Cs5AuO2Se [P4/mmm]; r2SCAN meta-GGA; formation enthalpy -1.20 eV per atom
FeCoGa [I4mm]; PBEsol+SOC; theoretical E_g 0.00 eV
MnPd3Ni4 [I4/mmm]; DFT (PBEsol); c44 121.9 GPa; Poisson's ratio (Voigt–Reuss–Hill average) 0.307; aggregate compressional wave velocity V_P 5.545 km/s; polycrystalline shear wave velocity 2.927 km/s; Debye temperature from elastic constants 421.6 K
Mg3Cu2Hg2P4 [P-3m1]; PET-OMat-S (machine-learned potential); bulk modulus B_0 72 GPa
tungsten phosphide (WP) [P63/mmc]; AM05; average volume per atom 14.1 Å³ per atom; vs observed: WP (Pnma): volume = 14.39 Å³/atom (diffraction)
HfZrTiTe6 [Cm], uniaxial strain ε = +2% along [010]; r2SCAN+D3(BJ); lattice parameter a 14.89 Å; b lattice parameter 3.985 Å; cell parameter along the c axis 9.511 Å; mass density 6.695 g/cc; average nearest-neighbour interatomic distance 2.828 Å; min. Zr–1NN distance 2.864 Å
Ge3Sn3Se5Te [C2/m]; r2SCAN meta-GGA; average Ge-site bond length (6 nearest neighbors) 2.946 Å
MgLa2FeO6 [C2/m], at 2 GPa; PET-OMat-S (machine-learned potential); average volume per atom 11.8 Å³ per atom